Computed values

Within evGW0@r2SCAN, monoclinic Cd5MgTe6 (No. 3) is found to have a computed widest gap in the density of states around E_F of 1.790 eV and a computed ε(lowest unoccupied) − ε(highest occupied) of 1.790 eV.

Within PBEsol+U, a substitutional Bi impurity at the Sn site (BiSn) in tetragonal strontium orthostannate (No. 138) (1 out of 4) is found to have a computed widest gap in the density of states around E_F of 1.077 eV and a computed ε(lowest unoccupied) − ε(highest occupied) of 0.000 eV. Measurements on undoped Sr2SnO4 (Cmce) find an optical gap of 4.6 eV (roughly, at an unstated temperature, by optical absorption).

Zr substituting for Ti in TiC2O6 (P21/c) (1 in 4) was studied in hybrid DFT (HSE06), where its computed widest gap in the density of states around E_F equals 3.608 eV and its computed ε(lowest unoccupied) − ε(highest occupied) equals 3.608 eV.

Within MN12-SX, NaAsS2 (Cc) is found to have a computed widest gap in the density of states around E_F of 2.366 eV and a computed ε(lowest unoccupied) − ε(highest occupied) of 2.366 eV. Experiment gives NaAsS2 (P21/c) a band gap of 2.23 eV.